Within r²SCAN, HgS4Zn3 (Cmmm) (remark: without LO-TO splitting) is found to have a top optical phonon of 320 cm⁻¹.
Al3PtTi2 (R-3m) was studied in HSE06, where its elastic constant C44 equals 105.5 GPa, its Poisson's ratio (Hill average) equals 0.226, its longitudinal speed of sound in a polycrystal equals 6.578 km/s, its transverse speed of sound in a polycrystal equals 3.915 km/s and its elastic Debye temperature equals 517.5 K.
hafnon (HfO4Si) was studied in r2SCAN+D3(BJ) (remark: without LO-TO splitting), where its top optical phonon equals 1034 cm⁻¹. As measured, HfO4Si (I41/amd) has a highest zone-centre phonon of 1022 cm⁻¹ (powder, Raman spectroscopy).
WO2 (C2/c) was studied in rVV10, where its density of states within about 0.2 eV of the Fermi level equals 0.368 states/eV per atom.
Within HSE12s, RhSn2 (I4/mcm) is found to have a volume of 19.3 Å³ per atom. In experiments on it, the volume is 19.37 Å³/atom (diffraction).
Within HSE06, AlPd6Y (P4/mmm) is found to have a density of states within about 0.2 eV of the Fermi level of 0.413 states/eV per atom.
Within r²SCAN, CaY2Ag2Au (I4mm) is found to have a lowest optical phonon at the zone centre (negative if imaginary) of 32.11 cm⁻¹.
Within MACE-MPA-0 (machine-learned potential), Li2O4SbTl (I-42m) is found to have an energy of formation of -1.60 eV per atom.
Within AK13, HgMgSe4Zn2 (I-42m) is found to have a hole mass (harmonic mean over directions) of 0.488 m_e.
Pb2ZnZr (P4/mmm) (at 1.5 GPa) was studied in LDA+SOC, where its density of states within about 0.2 eV of the Fermi level equals 0.678 states/eV per atom.
Al3Sc3Si2Zn (P-62m) was studied in TPSS (remark: doubtful: it includes the strain energy of another functional's geometry), where its energy of formation equals -0.58 eV per atom.
NaCl-type BaO ([001]–[110] shear strain: +1.5%) was studied in r²SCAN, where its energy relative to the unstrained cell equals 0.524 meV/atom and its shear stress equals 0.517 GPa.
Al3GeSr2 (R-3m) (fixed Sr2Al3Sn cell) was studied in HSE06, where its density of states within about 0.2 eV of the Fermi level equals 0.362 states/eV per atom.
Ag2BaCaSn2 (Imm2) ((100) in-plane biaxial strain of -0.75%) was studied in r²SCAN, where its lowest optical phonon at the zone centre (negative if imaginary) equals 49.53 cm⁻¹.
Within LDA, LaN6W2Y (Amm2) is found to have a volume of 13.9 Å³ per atom.
Within r2SCAN+SOC, Mo3HfCN3 (P4mm) (on the lattice of Ti3HfCN3) is found to have a density of states within about 0.2 eV of the Fermi level of 0.540 states/eV per atom.
Al6CdW3Zn2 (Fmmm) was studied in HSE12s, where its calculated band gap equals 0.00 eV.
Within HSE06, CdCsF6Sc (P312) is found to have a volume of 20.9 Å³ per atom.
Within HSE06+BSE, Ba3HfO9TiZr (P3m1) ((0001) in-plane biaxial strain of +2%) is found to have a binding energy of the lowest direct exciton of 0.721 eV and a refractive index at 589 nm with excitons of 2.239.
Cu2CdGeS3Se (Cm) was studied in GGA-PBEsol, where its elastic Debye temperature equals 290.2 K.
O2S (Pmc21) was studied in r2SCAN+D3(BJ) (remark: doubtful: two programs disagree under rVV10), where its volume equals 13.5 Å³ per atom. As measured, O2S (Aea2) has a volume of 18.45 Å³/atom (143 K, diffraction).
Within LDA, MnCr3Al2B4 (Cm) (remark: doubtful: it includes the strain energy of another functional's geometry) is found to have an energy of mixing from Mn2AlB2 and Cr2AlB2 in the Cmmm structure of -10.85 meV/atom.
BaCuSi (P-6m2) was studied in GGA-PBEsol, where its volume equals 24.1 Å³ per atom.
Ge3PtSr (I4mm) was studied in SOGGA, where its density of states within about 0.2 eV of the Fermi level equals 0.309 states/eV per atom.
TiMo (Imma) was studied in GGA-PBEsol, where its volume equals 15.5 Å³ per atom.
Cr4Ru (I4/m) was studied in HSE06 (remark: without LO-TO splitting), where its top optical phonon equals 338 cm⁻¹.
MnO6SnSr2 (I4/m) was studied in r2SCAN+rVV10, where its volume equals 12.0 Å³ per atom.
HfV10Zr (C2/m) ((001) in-plane biaxial strain of +1.6%) was studied in MACE-MPA-0 (machine-learned potential), where its lowest optical phonon at the zone centre (negative if imaginary) equals 75.92 cm⁻¹.
Within PET-OMat-S (machine-learned potential), Ag2FePd3 (P4/mmm) is found to have a volume of 15.6 Å³ per atom.
Within non-SCC DFTB (tight binding), CSi (P3m1) (+3% axial strain in the [11-20] direction) is found to have an energy relative to the unstrained cell of 11.70 meV/atom and a uniaxial stress, positive in tension of 11.11 GPa.
C2RhY (Amm2) (+1% axial strain in the [010] direction) was studied in LDA, where its density of states within about 0.2 eV of the Fermi level equals 0.198 states/eV per atom.
Within GGA-PBEsol, CuGeTi (P-62m) (fixed TiPdGe cell) is found to have a density of states within about 0.2 eV of the Fermi level of 0.969 states/eV per atom.